Simulation summary

| crystal | space group | case | method | remark | result | expt. |
|---|---|---|---|---|---|---|
| ferroelectric NaNO2 | - | - | MACE-MPA-0+D3(BJ) (machine-learned potential) | - | volume 13.3 Å³ per atom | volume = 13.00 Å³/atom (30 K, diffraction) |
| NiRu | P4/mmm | - | PW91 | - | density of states within about 0.2 eV of the Fermi level 1.417 states/eV per atom | - |
| 4H-Ag | P63/mmc | (0001) surface, 7.0 Å film | DFT-PBEsol | doubtful: the k-mesh, or the interpolation on it, may be too coarse | density of states within about 0.2 eV of the Fermi level 0.309 states/eV per atom | - |
| CuO | P42/mmc | Cl substituting for O, 1 in 16 | DFT (LDA) | - | lattice constant a 2.890 Å; lattice constant c 5.129 Å; mean distance from the doped site to its 4 nearest neighbours 2.183 Å; change in volume per atom 3.663 % | - |
| Ti3VO8 | C2/m | neutral O vacancy (site 1 of 3), 36-atom cell | DFT-PBE | - | net spin moment of the cell 5 μB; largest spin moment on one atom 1.347 μB | - |
| TiSnS3Se | P3m1 | neutral Se vacancy, 24-atom cell | PBE+D3(BJ) | doubtful: the moment doesn't fit the electron count, so bands are partly filled on this k-mesh | computed widest gap near the Fermi level 0.281 eV; computed gap between filled and empty levels 0.000 eV | - |
| ordered Mg0.5Zn0.5O | P3m1 | - | DFT-PBEsol | - | lattice constant a 3.261 Å; lattice constant c 10.28 Å | - |
| Nb3W3C5 | Cm | B substituting for C (site 1 of 3), 20% B | DFT-r2SCAN | - | density of states within about 0.4 eV of the Fermi level 0.371 states/eV per atom | - |
| Ti2S2Se | P-3m1 | 2D slab, 1 layer | PBE+D3(BJ) | - | work function 4.60 eV | - |
| B2 AlRu | Pm-3m | (110) surface, 12.6 Å film | WC | - | density of states within about 0.2 eV of the Fermi level 0.910 states/eV per atom | - |
| Al3NiPtCo | Amm2 | (010) surface, 6.2 Å film | DFT-PBEsol | - | surface energy 1.73 J/m² | - |
| Mo2ZrN3 | P6322 | - | DFT (LDA) | - | formation energy -1.17 eV per atom | - |